Computed values

crystal  space group  case  measured  functional  remark  result
Pd₆Ca₂Sb  C2/m  gold incorporated on the palladium sublattice (10-fold site), 1 out of 24  -  MACE-MPA-0 (machine-learned potential)  -  substitution energy E_sub 0.06 eV
scandium monogermanide(101) surface  I4₁/amd  7.6 Å slab  -  HISS  -  calculated E_gap 0.00 eV
AlZnCuY₃Mg₃  P6̄  neutral yttrium vacancy, calculated in a cell of 27 atoms  -  LDA  -  near-Fermi-level density of states (DOS, window half-width ≈ 0.4 eV) 0.761 states/eV per atom
KBaCoH6  F-43m  neutral K vacancy, 36-atom cell, from the pure elements  -  r2SCAN+rVV10  -  formation enthalpy 3.59 eV
Ca2MnSbO6  C2/m  -  -  r2SCAN+rVV10  not the ground state  largest on-site spin moment 3.425 μ_B
NiFe₃Mn₃  R3m  neutral iron vacancy (next to 6 Fe, 5 Mn and 3 Ni), 28-atom cell, chemical potentials of the pure elements  -  r2SCAN  doubtful: the cell may not be fully relaxed  formation enthalpy 0.66 eV
TaYN₂O  Pmc2₁  -  TaYN2O (alloy, Pnma): band gap 2.1 eV (diffuse reflectance)  HSE06  -  calculated widest DOS gap near the Fermi level EF 3.594 eV; calculated energy gap between occupied and unoccupied states 3.594 eV
Al₂InAs₃  Cc  -  -  HSE03  -  calculated E_gap 1.83 eV
SnCs₂BrI₃  Immm  tellurium incorporated on the iodine sublattice (6-fold site), 1 out of 15  -  r2SCAN-L  -  calculated widest DOS gap near the Fermi level EF 0.970 eV; calculated energy gap between occupied and unoccupied states 0.000 eV
AlNi₈(001) surface  I4/mmm  5.2 Å slab  -  HSE06  doubtful: the run may have ended in a false, metastable or unconverged electronic or spin state  electron work function 4.37 eV
CrPO₅  -  nitrogen incorporated on the phosphorus sublattice in a sheet, 1 out of 4  -  mBEEF  -  electron affinity χ 6.28 eV
PtMg₂BaSi  I4mm  neutral platinum vacancy, 25-atom cell, chemical potentials of the pure elements  -  r2SCAN+SOC  doubtful: it includes the strain energy of another functional's geometry  formation enthalpy 2.27 eV